Volume: theory against experiment

### C14H16Cl2PtS2 (P-1)
| source | value | notes |
|---|---|---|
| lab | 11.44 Å³/atom | 150 K, diffraction |
| r2SCAN+rVV10 | 10.98 Å³/atom | calculated |

### K2Au3 (Immm)
| source | value | notes |
|---|---|---|
| lab | 27.04 Å³/atom | diffraction |
| DFT (r2SCAN) | 27.03 Å³/atom | calculated |
| DFT-PBEsol | 26.25 Å³/atom | calculated |
| r2SCAN+rVV10 | 26.29 Å³/atom | calculated |

### Ta5As4 (I4/m)
| source | value | notes |
|---|---|---|
| lab | 18.29 Å³/atom | diffraction |
| DFT-PBEsol | 18.04 Å³/atom | calculated |
| DFT (r2SCAN) | 18.52 Å³/atom | calculated |
| DFT-PBE | 18.72 Å³/atom | calculated |

### Er3Si3O10F (P21/c)
| source | value | notes |
|---|---|---|
| lab | 12.17 Å³/atom | diffraction |
| DFT (r2SCAN) | 12.05 Å³/atom | calculated |